Computed values

rhombohedral CaHf3Se6Cl2 (space group R-3m, rhombohedral) was studied in r2SCAN meta-GGA, where its heat of formation equals -1.8 eV per atom. Within r2SCAN meta-GGA, orthorhombic NaBa11Nd6Zn36 (space group Imm2, orthorhombic) is found to have a heat of formation of -0.3 eV per atom. orthorhombic MoIrSi (space group Pnma, orthorhombic) was studied in r2SCAN meta-GGA, where its heat of formation equals -0.6 eV per atom. Within r2SCAN meta-GGA, Ca2Ti5O12 (space group P-1) is found to have a heat of formation of -3.3 eV per atom. Within r2SCAN meta-GGA, orthorhombic K3WN3 (space group Cmcm, orthorhombic) is found to have a heat of formation of -0.6 eV per atom. Within r2SCAN meta-GGA, ZnMnS2 (space group P-4m2) is found to have a heat of formation of -1.0 eV per atom. RbGaCr2O8 (space group C2/m) was studied in r2SCAN meta-GGA, where its heat of formation equals -2.0 eV per atom. LiHCO3·H2O (space group P-1) was studied in r2SCAN+rVV10, where its heat of formation equals -1.4 eV per atom. orthorhombic HfTa2O6F2 (space group Cmm2, orthorhombic) was studied in r2SCAN meta-GGA, where its heat of formation equals -3.4 eV per atom. rhombohedral CaNi12B6 (space group R-3m, rhombohedral) was studied in r2SCAN meta-GGA, where its heat of formation equals -0.4 eV per atom. rhombohedral Mn3FeP4 (space group R3, rhombohedral) was studied in DFT (PBE), where its heat of formation equals -0.5 eV per atom. Within r2SCAN meta-GGA, TmAlSi (space group Cmcm) is found to have a heat of formation of -0.7 eV per atom. Experimentally, Ag2Te (P21/c) has a formation enthalpy of -37.3 kJ/mol, or -0.129 eV per atom. Ag2Te (space group P212121) was studied in r2SCAN+rVV10, where its heat of formation equals -0.1 eV per atom. Within r2SCAN+rVV10, trigonal K3As7 (space group P-3, trigonal) is found to have a heat of formation of -0.4 eV per atom. orthorhombic Ba4Fe4O9 (space group Cmmm, orthorhombic) was studied in r2SCAN+U, where its heat of formation equals -2.3 eV per atom. In the lab, CuGa2O4 (Fd-3m) shows a formation enthalpy of -1228 kJ/mol, or -1.8182 eV/atom (298 K). inverse spinel CuGa2O4 (space group Imma, orthorhombic) was studied in r2SCAN meta-GGA, where its heat of formation equals -1.7 eV per atom.